DFT results

| Formula | Space group | System | measured | Functional | Remark | Result |
|---|---|---|---|---|---|---|
| Cs3BrI2 | I4/mmm | - | - | GW (G0W0 from PBE) | - | calculated minimum direct energy gap 6.173 eV |
| SrMg2N2 | P4mm | under uniaxial strain of -1% in the [100] direction | - | AM05 | - | orientationally averaged effective hole mass (harmonic average) 1.128 m_0; strain energy per atom 0.812 meV/atom; uniaxial stress (+ tensile, − compressive) -1.698 GPa |
| Ge2SSe | P4/mmm | - | Ge2SSe (alloy, Pnma): band gap = 1.38 eV (polarised absorption and photoreflectance) | HSE03 | doubtful: the step to a band edge, which was taken from another method's bands, may not hold here | calculated band gap Eg 0.00 eV |
| Li7TaO6 | R3 | - | - | LAK | doubtful: it includes the strain energy of another functional's geometry | ΔEf -2.43 eV atom⁻¹ |